First-principles data

ordered Ge0.75Sn0.25Se0.25Te0.75 (space group R3m, #160) by DFT-PBEsol (remark: doubtful) -> hole mass (harmonic mean over directions) 0.082 m_e
ordered Mg0.5Cd0.5SnO2 (space group Pmm2, #25) by r²SCAN+rVV10 -> hole mass (harmonic mean over directions) 0.752 m_e, median energy of the optical transitions 2.969 eV
ordered LiTaSe0.5Te1.5 (space group P3m1, #156), at 2 GPa by WC -> hole mass (harmonic mean over directions) 0.785 m_e
ordered In0.375Ga0.5Al0.125P (space group Pm, #6), +4.5% shear strain between [100] and [010] by DFT (r2SCAN) -> hole mass (harmonic mean over directions) 0.237 m_e, energy relative to the unstrained cell 4.445 meV/atom, shear stress 1.416 GPa
C3H20N4O10 (space group Fmm2, #42), at 4 GPa by optB86b-vdW (remark: doubtful) -> hole mass (harmonic mean over directions) 4.956 m_e
CSe2 (space group P42/mnm, #136), at 1 GPa by DFT (r2SCAN) (remark: doubtful) -> hole mass (harmonic mean over directions) 0.774 m_e
NaLaZr2O6 (space group Pmn21, #31) by DFT (r2SCAN) (remark: doubtful) -> hole mass (harmonic mean over directions) 2.466 m_e
C6H7N3O3 (space group P21/c, #14), +1.6% biaxial strain in the (001) plane by rVV10 -> hole mass (harmonic mean over directions) 5.138 m_e, energy relative to the unstrained cell 0.452 meV/atom, mean in-plane stress, positive in tension 0.517 GPa
ordered In0.4Al0.6P (space group R3m, #160), +2% biaxial strain in the (0001) plane, other dimensions held by DFT-PBEsol -> hole mass (harmonic mean over directions) 0.280 m_e, energy relative to the unstrained cell 9.975 meV/atom, mean in-plane stress, positive in tension 3.456 GPa
Bi2O2Se (space group I4/mmm, #139), -1.6% uniaxial strain along [100] by HLE17 -> hole mass (harmonic mean over directions) 0.556 m_e [observed: unstrained Bi2O2Se (I4/mmm): hole mass 2.41 m_e (single crystal, longitudinal, ARPES)]
HgCoC4N4Se4 (space group I-4, #82), -1.6% biaxial strain in the (001) plane by HISS -> hole mass (harmonic mean over directions) 2.643 m_e, largest spin moment on one atom 2.619 μB
RbBe4As3 (space group P4/mmm, #123), on the lattice of CsBe4As3 by BEEF-vdW -> hole mass (harmonic mean over directions) 0.272 m_e